With PBE, we obtain for cubic ZrAg5 (space group F-43m) an electronic DOS in a window of about ±0.2 eV centered on the Fermi energy of 0.651 states/eV per atom. With r2SCAN+D3(BJ), we obtain for orthorhombic PAsO4 (space group Pnma) a mean atomic volume of 12.4 Å^3/atom. Experiment gives it a volume of 12.71 Å³/atom (diffraction).